DFT results

We ran LDA on AlGaIr4Mn2 [P4/mmm, #123] and found that its formation enthalpy is -0.3 eV/atom. When TaSrO3 [Pm-3m, #221] (on the lattice of SrVO3) is calculated with HSE06, the calculated VBM–CBM gap is 0.0 eV. We ran MVS on AuZrF6 [Fm-3m, #225] and found that its DOS near EF (about ±0.2 eV) is 0.785 states/eV per atom. When Mn6HgSe7 [I-4m2, #119] is calculated with r2SCAN, the mean atomic volume is 26 Å³ per atom. We ran SevenNet-l3i5 (machine-learned potential) on CrMo2Mn6Si3 [C2/m] and found that its lowest q = 0 optical phonon frequency ν_opt (minus sign if imaginary) is 74.45 1/cm. We ran OFR2 on B1 CdSe (+1.5% uniaxial strain along [001]) and found that its mean atomic volume is 23 Å³ per atom. In the lab, unstrained CdSe (P63mc) shows a volume of 28.05 Å³/atom (diffraction). We ran LDA on SnBaF6 [Fm-3m, #225] (-1.6% biaxial strain in the (111) plane) and found that its me* is 0.72 m₀. We ran HSE03 on TiTe5 [Cmmm, #65] and found that its maximum spin magnetic moment on a single atom is 1.085 μ_B. We ran LDA on Fe2Si [P-3m1, #164] (spins alternating (11-20) planes) and found that its mean atomic volume is 10 Å³ per atom. When CaB6 [Pm-3m, #221] (on the lattice of BaB6) is calculated with PET-MAD-S 1.6 (machine-learned potential), the speed of sound (longitudinal, polycrystalline) is 9.892 km s⁻¹, the S-wave velocity of the polycrystalline material is 5.827 km s⁻¹ and the θD from the mean sound velocity is 861.3 K. Experiment gives unstrained CaB6 (Pm-3m) a Debye temperature of 1085 K. When In3NiAl3Ge2 [P-62m] is calculated with PBEsol, the single-crystal elastic constant C33 is 126.5 GPa, the single-crystal elastic constant C44 is 35.81 GPa, the Poisson's ratio (Voigt–Reuss–Hill average) is 0.336, the speed of sound (longitudinal, polycrystalline) is 4.262 km s⁻¹, the S-wave velocity of the polycrystalline material is 2.119 km s⁻¹ and the θD from the mean sound velocity is 267.8 K. We ran r2SCAN on Al5Ir2NiCo2 [P-1, #2] (C2/m order) and found that its density is 9.275 g/cm3 and its average distance from each atom to its closest neighbor is 2.492 Å. When CuNi2Au4Co [P4mm, #99] is calculated with EAM (force field), the bulk modulus is 145 GPa. When HfTiO4 [P-421m] (+0.8% biaxial strain in the (001) plane) is calculated with PBEsol, the mean atomic volume is 11 Å³ per atom. We ran SCAN on VRu2MoN4 [P-3m1] and found that its calculated VBM–CBM gap is 0.0 eV. When K2AgAuTe2 [C2/m] is calculated with PBEsol, the mean atomic volume is 34 Å³ per atom. When Al3Mo2 [I4/mmm, #139] (+1.2% biaxial strain in the (001) plane) is calculated with PBEsol, the DOS near EF (about ±0.2 eV) is 0.517 states/eV per atom, the total energy per atom referenced to zero strain is 3.307 meV/atom and the direction-averaged in-plane stress σip (positive for tension) is 2.722 GPa. We ran PBEsol on LaCo2P [Cmmm] (spins ferromagnetic) and found that its DOS near EF (about ±0.4 eV) is 0.820 states/eV per atom, its spin polarization P close to the Fermi level is 4.89 % and its maximum spin magnetic moment on a single atom is 0.194 μ_B. We ran mBEEF on NbTaNa2O6 [Imm2, #44] (remark: doubtful) and found that its directionally averaged hole effective mass (harmonic mean) is 1.694 m₀. When BiYSr2O2Te3 [Cm, #8] is calculated with SevenNet-l3i5 (machine-learned potential), the bulk modulus is 32 GPa. When Al3B2P5 [I-4m2, #119] is calculated with SCAN, the directionally averaged hole effective mass (harmonic mean) is 0.395 m₀. When Al3Au7 [C2/m, #12] is calculated with r2SCAN (remark: doubtful: this method may have relaxed the cell to another structure than the given one), the formation enthalpy is -0.3 eV/atom. We ran vdW-DF-C09 on IrCsF6 [R-3m, #166] (-0.75% uniaxial strain along [0001]) (remark: doubtful: the average over energy may be far from the value at the Fermi level itself, and can even change the other way) and found that its DOS near EF (about ±0.2 eV) is 0.964 states/eV per atom. When SnPt2SSe5 [P3m1] (-3.6% biaxial strain in the (0001) plane) is calculated with rev-vdW-DF2, the total energy per atom referenced to zero strain is 26.66 meV/atom and the direction-averaged in-plane stress σip (positive for tension) is -5.431 GPa.